DFT results

formula & symmetry & system & method & volume [Å³ per atom] & measured \\
\hline
Mg$_{2}$GdAg & I4/mmm & pressure: 3 GPa & PBEsol+U & 20.4 & - \\
VO2 & C2/m & - & DFT-HSE06 & 10.3 & VO2 (P21/c): volume = 9.79 Å³/atom (diffraction) \\
Y$_{4}$PtNi$_{3}$ & I4/mmm & - & DFT-r2SCAN & 19.7 & - \\
Pb2ScBiO6 & Fm-3m & - & DFT (LDA) & 13.5 & - \\
In$_{3}$AsSb$_{2}$ & P$\bar{3}$m1 & P$\bar{3}$m1-ordered, unlike-pair fraction 17% & DFT-r2SCAN & 26.5 & - \\
LaSm$_{3}$N$_{4}$ & Pm$\bar{3}$m & -3.6% axial strain in the [110] direction & DFT-r2SCAN & 16.4 & - \\
C$_{18}$H$_{14}$O$_{2}$Se$_{2}$ & P$\bar{1}$ & - & SevenNet-l3i5+D3(BJ) (machine-learned potential) & 10.9 & - \\
AuSbAs & P2$_{1}$3 & - & PET-OMat-S (machine-learned potential) & 23.3 & - \\
VNi$_{7}$Ge$_{2}$ & I4/mmm & - & SevenNet-0 (machine-learned potential) & 12.7 & - \\
V$_{4}$AuAlGe$_{2}$ & P$\bar{6}$m2 & - & DFT-r2SCAN & 14.6 & - \\
K$_{2}$CdTiO$_{4}$ & I$\bar{4}$ & - & vdW-DF3-opt2 & 17.3 & - \\
HgGaSe$_{2}$ & I4/mcm & pressure: 2 GPa & DFT-PBEsol & 22.0 & - \\